First-principles data

formula  space group  system  theory  remark  top zone-centre optical mode [1/cm]  experiment
rhombohedral TaScMg₂O₆  R3, rhombohedral  +1.5% (0001) biaxial strain, out-of-plane dimension fixed  r2SCAN meta-GGA  without LO-TO splitting  770  -
monoclinic indium sulfide  C2/c, monoclinic  -  DFT (PBEsol)  without LO-TO splitting  309  In2S3 (beta, I41/amd): highest zone-centre phonon 368 cm⁻¹ (300 K, Raman)
tetragonal CuZnSrGe₂  I4̄m2, tetragonal  -  HSE06 hybrid DFT  without LO-TO splitting  227  -
hexagonal In₃Ti₄  P6/mmm, hexagonal  -  MACE-MPA-0 (machine-learned potential)  without LO-TO splitting  255  -
rhombohedral Si₅C₃  R3m, rhombohedral  -2% [0001] uniaxial strain  non-SCC DFTB (tight binding)  doubtful: it relaxed to a cell whose proportions differ from the given one's by over 8%; without LO-TO splitting  1072  -
hexagonal PdTiGe  P6̄2m, hexagonal  uniaxial strain ∥ [112̄0]: +1%, transverse dimensions constant  r2SCAN meta-GGA  without LO-TO splitting  255  -
rhombohedral BiSc₂Se  R3̄m, rhombohedral  -  HSE06 hybrid DFT  without LO-TO splitting  229  -
monoclinic In₃Tl₂P₃S₃  Pm, monoclinic  -  DFT (PBEsol)  without LO-TO splitting  345  -
tetragonal Cu₂ScYO₂Te₂  P4mm, tetragonal  -  DFT (PBEsol)  without LO-TO splitting  501  -
hexagonal BeNaP  P6̄m2, hexagonal  -  PET-MAD-S 1.6 (machine-learned potential)  without LO-TO splitting  642  -
orthorhombic Ni₂CoFe₃  Pmmm, orthorhombic  -  MEAM (force field)  without LO-TO splitting  272  -
PdCu4Sb  F-43m  +1.12% shear strain between [001] and [110]  PET-OMAD-S (machine-learned potential)  without LO-TO splitting  329  -
tetragonal GaFe₂Ti₃  P4/mmm, tetragonal  -  r2SCAN meta-GGA  without LO-TO splitting  351  -
cubic InY₂Mg  Fm3̄m, cubic  -  r2SCAN meta-GGA  without LO-TO splitting  224  -
hexagonal Cr₃Ta₄  P6/mmm, hexagonal  -  r2SCAN meta-GGA  without LO-TO splitting  308  -
CuBS2  I-42d  +2.25% biaxial strain in the (100) plane  r²SCAN+D3(BJ)-ATM  without LO-TO splitting  641  -
tetragonal CuIr₂Zr  P4/mmm, tetragonal  -  r2SCAN meta-GGA  without LO-TO splitting  219  -
Ca2Ga3  Immm  -  HSE06 hybrid DFT  without LO-TO splitting  207  -
tetragonal AgCa₂  I4/mcm, tetragonal  -  DFT (PBEsol)  without LO-TO splitting  178  -
orthorhombic PbGe₃Si  Imm2, orthorhombic  uniaxial strain ∥ [010]: +3%, transverse dimensions constant  r2SCAN meta-GGA  without LO-TO splitting  412  -
tetragonal Al₅IrTi  P4/mmm, tetragonal  -  PET-OMat-S (machine-learned potential)  without LO-TO splitting  362  -
orthorhombic Zn₄HgSe₄Te  Imm2, orthorhombic  -  HSE06 hybrid DFT  without LO-TO splitting  224  -
KTaO3  R-3  -  r2SCAN meta-GGA  without LO-TO splitting  791  KTaO3 (Pm-3m): highest zone-centre phonon 546 cm⁻¹ (single crystal, 300 K, hyper-Raman scattering)
tetragonal Ni₂CoAl₃  P4/mmm, tetragonal  -  DFT (PBEsol)  without LO-TO splitting  374  -
Ba2PdAuP2  P-6m2  -  rev-vdW-DF2  without LO-TO splitting  246  -
tetragonal AuCuPd₂  P4/mmm, tetragonal  -  DFT (PBEsol)  without LO-TO splitting  234  -
hexagonal CuInCa₂P₂  P6̄m2, hexagonal  -  PET-MAD-S 1.6 (machine-learned potential)  without LO-TO splitting  339  -
tetragonal InTa₃  P4/mmm, tetragonal  -  HISS+SOC  without LO-TO splitting  192  -
hexagonal Au₂C  P6₃/mmc, hexagonal  -  r2SCAN meta-GGA  without LO-TO splitting  234  -
tetragonal BiMgBaF  P4/nmm, tetragonal  -2% (001) biaxial strain  DFT (PBEsol)  without LO-TO splitting  275  -
monoclinic In₆SbPTe₄  C2/m, monoclinic  -  DFT (PBEsol)  without LO-TO splitting  202  -
monoclinic BiSb₃O₈  C2, monoclinic  -  r2SCAN meta-GGA  without LO-TO splitting  788  -